Computed values

crystal & symmetry & system & functional & remark & result & experiment \\
\hline
Bi$_4$STe$_5$ & No. 8 & - & PBEsol+D3(BJ) & doubtful: it includes the strain energy of another functional's geometry & heat of formation -0.23 eV atom⁻¹ & - \\
RhGa$_4$Al & No. 140 & - & LDA (VWN) & - & electronic density of states near the Fermi level (within about 0.4 eV) 0.358 states/eV per atom & - \\
Cu$_2$ZnSiSe$_4$ & No. 42 & - & PBEsol & - & V/N 20.8 Å³ per atom & - \\
(100) Ti$_2$Pt$_3$Zn surface & No. 12 & 12.3 Å thick layer & MACE-MPA-0 (machine-learned potential) & - & surface energy per unit area 1.67 J m⁻² & - \\
La7Ir3 & P63mc & neutral La vacancy (site 3 of 3), 40-atom cell, La-rich & r2SCAN & - & E$_f$ 1.91 eV & - \\
Pd$_2$PtAgO$_6$ & No. 65 & - & r2SCAN & - & V/N 11.5 Å³ per atom & - \\
Cd$_7$HgS$_2$Se$_6$ & No. 156 & neutral missing Cd atom (site 2 of 3), 32-site supercell, all Δμ = 0 relative to the elemental phases & SevenNet-0+D3(BJ) (machine-learned potential) & - & E$_f$ 2.53 eV & - \\
Fe$_2$Co$_2$PtNi$_3$ & No. 25 & - & r2SCAN & - & electronic density of states near the Fermi level (within about 0.4 eV) 0.602 states/eV per atom; electron spin polarization in an energy window around E$_F$ -56.59 %; highest spin magnetic moment among all atomic sites 3.250 μB & - \\
Zr$_2$WTiTe$_8$ & No. 2 & Zr-site Ta, 1-in-6 replacement & r²SCAN+rVV10 & - & lattice parameter a 6.545 Å; b 7.583 Å; cell length c 7.764 Å; mean dopant-site bond length (CN = 6) 2.823 Å; ΔV/V (per-atom volumes) -0.429 % & - \\
YNbO$_4$ & No. 141 & - & HSE06 & - & computed band gap E$_g$ 5.69 eV & YNbO4 (C2/c): optical gap = 4.4 eV (at an unstated temperature, from Tauc plots of transmittance, on a single crystal) \\
AsP$_5$ & No. 8 & - & r²SCAN-L & - & CBM effective mass 0.30 m_0 & - \\
(110) Ag$_4$Sn surface & No. 87 & 9.2 Å thick layer & HISS & - & work function φ 3.66 eV & - \\